Simulation summary

* La$_2$Rh$_3$Sn$_5$ (130) surface in Ibam, orthorhombic: r2SCAN+rVV10 specific surface energy 1.36 J/m²
* Sr$_3$FeRhO$_6$ (11$\bar{2}$0) surface in R$\bar{3}$c, rhombohedral: r2SCAN specific surface energy 1.08 J/m²
* Mg$_5$Hg$_3$ in P6$_3$/mcm, hexagonal: r2SCAN bulk modulus 47 GPa
* GaZrSe in P4/nmm, tetragonal: r2SCAN+rVV10 modulus of rigidity (G) 46 GPa, elastic modulus 120 GPa
* Sr$_3$Sb$_2$O$_8$ (11$\bar{2}$0) surface in R$\bar{3}$m, rhombohedral: r2SCAN specific surface energy 0.69 J/m²
* NaCuHfSe3 in Pnma: HSE06 calculated E$_g$ 1.13 eV; vs experiment: NaCuHfSe3 (P21/m): band gap = 1.3 eV (powder, diffuse reflectance)
* Ta$_5$Nb$_5$W$_2$ in C2/m, monoclinic: r2SCAN mean atomic volume 17.6 Å³ per atom
* BaCuSiTe$_3$ in Pc, monoclinic: r2SCAN+rVV10 mean atomic volume 31.0 Å³ per atom
* Cs$_2$HfSe$_3$ (110) surface in Cmcm, orthorhombic: r2SCAN+rVV10 specific surface energy 0.33 J/m²
* Li$_2$Ba$_4$Cd$_3$P$_6$ in Cmcm, orthorhombic: r2SCAN mean atomic volume 25.2 Å³ per atom
* ScSCl in Pmmn, orthorhombic: HSE06 calculated E$_g$ 3.02 eV
* In2GeS in I-42d: the study of doping limits (r2SCAN+rVV10, against HSE06's band edges) depth of the n-type pinning level below the bottom of the conduction band -0.642 eV, p-type dopability limit above the valence band edge 0.41 eV
* Nb$_2$Ir (211) surface in P4$_2$/mnm, tetragonal: r2SCAN+rVV10 specific surface energy 3.20 J/m²
* Sc$_6$Te$_2$Se (301) surface in Pnma, orthorhombic: r2SCAN+rVV10 specific surface energy 1.13 J/m²
* La10Sb3Te3 in P-62m: r2SCAN+rVV10 mean atomic volume 32.3 Å³ per atom
* Nb$_{36}$GaSi$_{23}$ (101) surface in Pmm2, orthorhombic: r2SCAN specific surface energy 2.40 J/m²
* Ni$_6$AlSi in Fm$\bar{3}$m, cubic: r2SCAN mean atomic volume 10.7 Å³ per atom
* La2MgTiO6 in P21/c: r2SCAN ε$_∞$ (r2SCAN) 4.81
* WPt in P4/mmm, (001) surface: r2SCAN specific surface energy 2.69 J/m²
* Nb$_5$GaSb$_2$ in I4/mcm, tetragonal: r2SCAN formation enthalpy -0.39 eV atom⁻¹
* La$_2$TeI$_2$ (0001) surface in R$\bar{3}$m, rhombohedral: r2SCAN+D4 work function φ 3.77 eV
* Na4HgSe3 in Cc: HSE06 calculated lowest direct bandgap 2.13 eV, calculated band gap in the presence of spin-orbit coupling 2.08 eV
* Ba(N3)2 in P21/m: r2SCAN magnetic moment per atom 0.00 μB per atom
* AgSn2Se3 in Immm, (110) surface: r2SCAN+rVV10 specific surface energy 0.47 J/m²